Calculated properties

- NbMoAl10 in R-3: r2SCAN DOS within ~0.4 eV of EF 0.205 states/eV per atom
- Zn4SeS3 in P-43m: HSE06 (remark: doubtful: it includes the strain energy of another functional's geometry) ZnSe–ZnS mixing energy (F-43m endmembers as reference) 7.178 meV atom⁻¹
- SnSi5C6 in P3m1, neutral C on the Si site (C_Si) (site 4 of 5), 36-atom simulation cell: PBE average outward displacement of the defect's nearest neighbors -0.217 Å, largest host-atom relaxation distance 0.260 Å
- In4GaAs2Sb3 (010) in Cm, 6.7 Å thick film: HSE06 EA 4.26 eV
- TiGeO4 (100) in Cmmm, 6.4 Å thick film: B3LYP calculated min. direct gap 4.633 eV
- Ru in Fm-3m, (111) surface, 6.6 Å film: LDA (remark: doubtful: it includes the strain energy of another functional's geometry) specific surface energy 2.79 J/m2
- NbSSe in R3m, isolated sheet, 2-layer stack: LDA DOS within ~0.2 eV of EF 0.907 states/eV per atom
- PdTeSe in P3m1, C replacing Se (C_Se), 1 of 9 replaced: PBEsol ΔE_sub 4.62 eV
- Sc3Al2N5 in Immm, (010) surface, 4.4 Å film: WC calculated min. direct gap 1.139 eV
- TaNbO5 in Pm, Zr replacing Ta (Zr_Ta), 1 of 4 replaced: PBE calculated width of the largest electronic gap close to EF 1.767 eV, calculated occupied-unoccupied gap 0.000 eV
- PtNiAl2 (100) in I4/mmm, 10.4 Å thick film: r2SCAN average nearest-neighbour interatomic distance 2.489 Å, film thickness (nucleus to nucleus) 8.473 Å, min. internuclear distance 2.399 Å
- CsBSe3 in P2_1/c: PBE lattice constant a 7.781 Å, unit-cell edge length b 13.07 Å, c-axis length 6.288 Å, mass per unit volume 4.087 g/cc, average nearest-neighbour interatomic distance 2.396 Å, β (conventional cell) 104.7 deg; vs measured: a = 7.57, b = 12.791, c = 6.171 Å (X-ray diffraction, on the paper's own axes)
- HgZn4Te5 in Cm, neutral Hg on the Te site (Hg_Te) (site 1 of 5), 30-atom simulation cell: vdW-DF calculated occupied-unoccupied gap 0.000 eV
- HgMgZn4S4Se2 in Cm: r2SCAN hole effective mass (harmonic mean over directions) 0.486 mₑ, HgZn5S4Se2–HgMg5S4Se2 mixing energy (Cm endmembers as reference) 6.300 meV atom⁻¹
- Ti3TaAl8 in Cm: PET-OMAD-S (machine-learned potential) K0 111 GPa
- chalcopyrite CuGaS2 in I-42d, (110) surface, 11.3 Å film: PBE IP 5.33 eV
- zinc sulphide, slab cut parallel to the (110) plane, ~10 Å thick, outermost S replaced by O: PBEsol IP 5.51 eV
- AlCo3 in Pm-3m: PBEsol net magnetization 0.94 Bohr magnetons per atom
- TaP in P-6m2, (11-20) surface, 8.2 Å film: LDA (remark: doubtful) DOS within ~0.2 eV of EF 0.492 states/eV per atom
- PdNi in C2/m, (100) surface, 8.5 Å film: LDA net magnetization 0.54 Bohr magnetons per atom
- YGe2InTe5 in P3m1, neutral Te vacancy (next to 3 Ge and 3 Y), 36-atom cell, from the pure elements: PET-OMat-S (machine-learned potential) (remark: doubtful: it includes the strain energy of another functional's geometry) formation enthalpy 2.27 eV
- In5P3Bi2 in I-4m2: revPBE (remark: doubtful) DOS within ~0.2 eV of EF 0.025 states/eV per atom
- Li2HCl in R-3m, (11-20) surface, 15.0 Å film: PW91 EA 1.80 eV
- GeSb2Se4 in R-3m, neutral Ge vacancy, 28-atom cell: PBEsol average outward displacement of the defect's nearest neighbors -0.051 Å, largest host-atom relaxation distance 0.646 Å